Simulation summary

1. hexagonal close-packed osmium, +2% biaxial strain in the (11-20) plane: GGA-PBE average volume per atom 14.7 Å3/atom; vs experimental value: unstrained Os (P63/mmc): volume 13.98 Å³/atom (diffraction)
2. tetragonal Ni2CaGe2 (No. 139): GGA-PBE formation energy per atom -0.54 eV/atom